{"formula": "monoclinic Hg2Zn3Se3Te2 (010) surface", "sg": "No. 8", "case": "8.5 Å thick", "xc": "r2SCAN+D3(BJ)-ATM", "electron affinity [eV]": 4.06}
{"formula": "Ca2BiF", "sg": "P21/c", "case": "(001) surface, 10.3 Å film", "xc": "BEEF-vdW", "electron affinity [eV]": 2.82}
{"formula": "beta-RbCrCl3 (100) surface", "sg": "No. 12", "case": "12.0 Å thick", "xc": "HISS", "remark": "not the ground state", "electron affinity [eV]": 1.55}
{"formula": "monoclinic BaCF (010) surface", "sg": "No. 12", "case": "4.3 Å thick", "xc": "hybrid DFT (HSE06)", "electron affinity [eV]": 0.95}
{"formula": "α-SnSe", "sg": "No. 62", "case": "sheet, 3-layer slab", "xc": "r2SCAN+rVV10", "electron affinity [eV]": 3.59, "experiment": "SnSe (orthorhombic (GeS-type, Pnma)): electron affinity 4.03 eV ((100) face, photoemission plus optical absorption)"}
{"formula": "monoclinic CsMoO3 (001) surface", "sg": "No. 11", "case": "14.2 Å thick", "xc": "DFT (PBEsol)", "electron affinity [eV]": 2.05}
{"formula": "trigonal Hf3S5Te", "sg": "No. 157", "case": "sheet, 2-layer slab", "xc": "rVV10", "remark": "doubtful", "electron affinity [eV]": 5.07}
{"formula": "MgPb2S2Se", "sg": "P3m1", "case": "(11-20) surface, 10.1 Å film", "xc": "hybrid DFT (HSE06)", "electron affinity [eV]": 3.47}